First-principles data

## cubic Kr [No. 225], 3 GPa
HSE06+D3 results
volume: 35.4 Å³/atom

## Ni3B2 [Immm]
PET-OMat-S (machine-learned potential) results
volume: 8.6 Å³/atom

## KNaUCl6 [Cm]
N12-SX results
magnetic moment: 0.22 μB/atom

## tetragonal BaSrCu2S2F2 [No. 99]
vdW-DF2 results
volume: 19.7 Å³/atom

## rock-salt CdS [Fm-3m], +3.6% biaxial strain in the (111) plane, other dimensions held
DFT (PBEsol) results
remark: doubtful: the gap is so narrow that the bands may be crossed or inverted
calculated smallest direct gap: 1.163 eV
experiment: unstrained CdS (P63mc): band gap = 2.41 eV

## 4H-Si
DFT (r2SCAN) results
volume: 20.1 Å³/atom
experiment: Si (Fd-3m): volume = 20.02 Å³/atom (298 K, diffraction)

## Zr3ScS4 [Pm-3m]
DFT (PBEsol) results
density of states within about 0.4 eV of the Fermi level: 0.643 states/eV per atom

## monoclinic RbK2Yb3S6 [No. 12]
DFT (PBEsol) results
remark: doubtful: a missing or small moment may come from starting with too little spin, or none
density of states within about 0.4 eV of the Fermi level: 3.142 states/eV per atom

## Y2RuZnC [P4/mmm], -1% biaxial strain in the (100) plane
hybrid DFT (HSE06) results
volume: 18.6 Å³/atom

## rhombohedral ScAl2BN4 [No. 160]
hybrid DFT (HSE06) results
lattice constant a: 3.058 Å
lattice constant c: 30.30 Å
density: 3.366 g/cm³
mean distance to the nearest neighbour: 1.791 Å

## cubic DyAgCu4 [No. 216], biaxial ε∥ = +2%, (111) plane
DFT (PBEsol) results
lattice constant a: 7.081 Å
density: 9.821 g/cm³
mean distance to the nearest neighbour: 2.597 Å
shortest distance from Ag to its first shell of neighbours: 2.858 Å
longest distance from Ag to its first shell of neighbours: 3.086 Å
strain normal to the (111) plane: -1.859 %
experiment: unstrained DyAgCu4 (AuBe5 type, F-43m): a = 7.112 Å (powder, X-ray diffraction)

## Ti3C2Si MAX phase
hybrid DFT (HSE06) results
density of states within about 0.4 eV of the Fermi level: 0.256 states/eV per atom

## tetragonal IrRhZnAl [No. 131]
DFT (r2SCAN) results
volume: 13.3 Å³/atom

## monoclinic CdClI [No. 12]
DFT-LDA results
hole mass (harmonic mean over directions): 0.832 m_e

## hexagonal BaGe5 [No. 191]
MACE-MPA-0 (machine-learned potential) results
remark: without LO-TO splitting
highest zone-center phonon: 167 cm-1

## orthorhombic Ru2IrCo3Ni2 [No. 47], biaxial ε∥ = -0.75%, (001) plane
DFT (PBEsol) results
volume: 11.5 Å³/atom

## triclinic CH3F2NOS [No. 2], +2% (100) biaxial strain, out-of-plane dimension fixed
r²SCAN+D4 results
energy relative to the unstrained cell: 0.550 meV/atom
mean in-plane stress, positive in tension: 0.364 GPa

## monoclinic Ta2CoMo6 [No. 12]
DFT (r2SCAN) results
density: 11.70 g/cm³
mean distance to the nearest neighbour: 2.696 Å
lattice constant a: 13.15 Å
lattice constant b: 4.464 Å
lattice constant c: 5.189 Å
β of the conventional cell: 111.7 °

## NiCuAl [Imma], at 6 GPa
DFT (PBEsol) results
density of states within about 0.2 eV of the Fermi level: 0.487 states/eV per atom

## MoO2 [Pa-3]
DFT (PBEsol) results
density of states within about 0.4 eV of the Fermi level: 0.486 states/eV per atom
spin polarisation near the Fermi level: 23.89 %
shear modulus (Hill average): 112.6 GPa
Young's modulus (Hill average): 296.0 GPa
elastic constant C11: 405.6 GPa
elastic constant C12: 196.4 GPa

## orthorhombic U3O8 [No. 65], biaxial ε∥ = +1.5%, (010) plane
DFT (r2SCAN) results
volume: 15.6 Å³/atom
experiment: unstrained U3O8 (C222): volume = 15.08 Å³/atom (diffraction)

## tetragonal Mn2IrRh2PtAl2 [No. 115], P-4m2 ordering, 67% unlike pairs
hybrid DFT (HSE06) results
remark: doubtful: it includes the strain energy of another functional's geometry
energy relative to the P-4m2 order with 100% unlike pairs: 9.628 meV/atom

## triclinic C6H16Al2Cl4N2 [No. 2]
rVV10 results
hole mass (harmonic mean over directions): 2.675 m_e

## Mg4Ge3Se5Te2 [R3m], -3% biaxial strain in the (0001) plane
DFT (r2SCAN) results
electron effective mass: 0.27 m_e

## SnGeBi4Te8 [C2/m]
r²SCAN+rVV10 results
formation energy: -0.23 eV/atom

## hexagonal NiCo6Ge [No. 187], biaxial ε∥ = -0.75%, (0001) plane
DFT (PBEsol) results
lattice constant a: 4.922 Å
lattice constant c: 4.032 Å
density: 9.518 g/cm³
mean distance to the nearest neighbour: 2.446 Å
shortest distance from Co to its first shell of neighbours: 2.434 Å
longest distance from Co to its first shell of neighbours: 2.489 Å

## orthorhombic La2CoN3 [No. 71]
DFT (r2SCAN) results
lattice constant a: 3.681 Å
lattice constant b: 3.816 Å
lattice constant c: 12.62 Å
density: 7.094 g/cm³
mean distance to the nearest neighbour: 2.126 Å

## TiSi [Cmmm]
GW (G₀W₀@PBEsol) results
calculated band gap: 0.00 eV
experiment: TiSi (Pnma): band gap = 0 eV (metallic, no gap)

## Ba2SrScO6 [Fm-3m], at 6 GPa
DFT (r2SCAN) results
volume: 15.8 Å³/atom

## tetragonal ordered Hf0.75Zr0.25Cu [No. 123]
DFT (r2SCAN) results
remark: doubtful
volume: 16.8 Å³/atom

## trigonal HfTiAsSb [No. 156], P3m1 ordering, 25% unlike pairs
DFT (r2SCAN) results
density: 8.482 g/cm³
mean distance to the nearest neighbour: 2.692 Å
lattice constant a: 3.845 Å
lattice constant c: 25.87 Å

## trigonal HfZr3STe7 [No. 156], 3 GPa
r²SCAN+D3(BJ) results
change in volume: -8.347 %